In the lab, NbN (P-6m2) at ambient pressure shows a volume of 10.44 Å³/atom (diffraction). At the DFT (r2SCAN) level, WC-type NbN (space group No. 187) (at 10 GPa) shows a mean atomic volume of 10.6 Å³/atom.
According to DFT-PBE, Ba2SnTiO6 (space group No. 123) has an a-axis length of 4.119 Å, a c-axis length of 8.197 Å, a theoretical density of 6.414 g/cm3, a mean nearest-neighbor separation of 2.192 Å, a distance from oxygen to the closest atom in its first coordination shell of 1.969 Å and a d_max from O to its first coordination shell of 2.130 Å.
At the PBE+U level, Sr2YCr3O8 (space group P4/mmm) shows a maximum spin magnetic moment on a single atom of 2.840 μB.
Experimentally, TaC (Fm-3m) has a volume of 11.04 Å³/atom (diffraction). According to DFT (LDA), cubic TaC has a mean atomic volume of 10.7 Å³/atom.
In the lab, FePO4 (Pnma) shows an ordered moment of 4.15 μB (for Fe, at 2 K, by neutron diffraction, on a powder). According to optB88-vdW, α-FePO4 (space group P3121) (remark: not the ground state) has a maximum spin magnetic moment on a single atom of 3.979 μB.
At the DFT-PBEsol level, Ag5NCl2 (space group No. 166) shows a heat of formation of 0.32 eV atom⁻¹.
In the lab, SbNbO4 (Pna21) shows a band gap of 3.12 eV (powder). At the HSE06@PBE level, SbNbO4 (space group Cmmm) shows a calculated lowest direct bandgap of 1.516 eV.
At the PET-OMat-S (machine-learned potential) level, Au5Sn (space group R32) (+1.5% biaxial strain in the (0001) plane, other dimensions held) shows a strain-induced change in total energy of 5.739 meV atom⁻¹ and a mean in-plane normal stress in the tension-positive convention of 3.111 GPa.
At the DFT-PBE level, Mn4Co4PbSi3 (space group Pm) shows a total magnetic moment per atom of 1.20 μB/atom.
At the DFT-PBE level, HfSnCl8 (space group P2) (-4.5% uniaxial strain along [100], other dimensions held) (remark: doubtful) shows a hole effective mass mh* harmonically averaged over directions of 1.653 m_0.
According to SevenNet-0 (machine-learned potential), InGa3Al2As6 (space group No. 156) has a heat of formation of -0.37 eV atom⁻¹.
At the DFT (r2SCAN) level, NbWS3Te (space group No. 156) shows an electronic density of states near the Fermi level (within about 0.2 eV) of 0.452 states/eV per atom.
According to PET-OMat-S (machine-learned potential), CaCd2S3 (space group No. 65) (remark: without LO-TO splitting) has a highest-frequency Γ mode without LO–TO splitting of 311 cm^-1.
According to DFT-PBEsol, CuBr (space group No. 186) has a ΔE relative to Pa-3 of -33.59 meV atom⁻¹.
According to DFT-PBE, TiC (space group No. 225) (on the lattice of HfC) (remark: without LO-TO splitting) has a highest-frequency Γ mode without LO–TO splitting of 294 cm^-1.
At the DFT (LDA) level, BiTe (space group No. 194) (started as wurtzite) (remark: doubtful) shows an electronic density of states near the Fermi level (within about 0.2 eV) of 0.822 states/eV per atom.